Formula & Space group & System & Functional & Remark & Result & experimental value \\
\hline
α-MnMoO4-type CrVO4 & C2/m & - & PET-OMat-S+D3(BJ) (machine-learned potential) & - & volume 12.3 Å³ per atom & volume 11.66 Å³/atom (293 K, diffraction) \\
Ba2GaNbO6 & P4/mmm & -2.4% uniaxial strain along [100], other dimensions held & hybrid DFT (HSE06) & - & computed band gap 2.07 eV & - \\
cubic MnCo2Pb & Fm-3m & - & PBEsol+SOC & - & magnetic moment 1.27 μB per atom & - \\
tetragonal CdRuNi2C & P4/mmm & uniaxially strained by +3% along [100] & hybrid DFT (HSE06) & - & computed band gap 0.00 eV & - \\
tetragonal Ni9ZnSi2 & P4/mmm & - & DFT (r2SCAN) & doubtful: it includes the strain energy of another functional's geometry & formation energy -0.32 eV per atom & - \\
monoclinic Mg2CdZnS4 & Cm & Cm ordering & DFT (r2SCAN) & - & hole mass (harmonic mean over directions) 0.548 m_e; energy relative to the R3m order -11.23 meV/atom & - \\
Ti2MoNi & P4/mmm & - & DFT-PBEsol & - & elastic Debye temperature 360.1 K & - \\
Pt2Al3 & P63/mmc & at 6 GPa & LAK & - & density of states within about 0.2 eV of the Fermi level 0.371 states/eV per atom & - \\
monoclinic PdCoNi2B4 & Pm & - & DFT-PBEsol & - & volume 8.4 Å³ per atom & - \\
Pd6Si & P4/mmm & - & GFN1-xTB (tight binding) & - & volume 16.0 Å³ per atom & - \\
orthorhombic CsCa2BiO5 & Immm & - & AM05 & doubtful & hole mass (harmonic mean over directions) 1.758 m_e & - \\
triclinic C18H12AgS12 & P-1 & - & SOGGA & - & computed band gap 0.00 eV & - \\